{"formula": "alpha-quartz SiO2", "xc": "PET-OMAD-S (machine-learned potential)", "bulk modulus K [GPa]": 34, "experimental value": "bulk modulus 37.1 GPa (on a single crystal)"}
{"formula": "AlBiFe2O6", "sg": "R3", "case": "-0.75% uniaxial strain along [0001]", "xc": "MACE-MPA-0 (machine-learned potential)", "atomic volume [Å³/atom]": 11.5}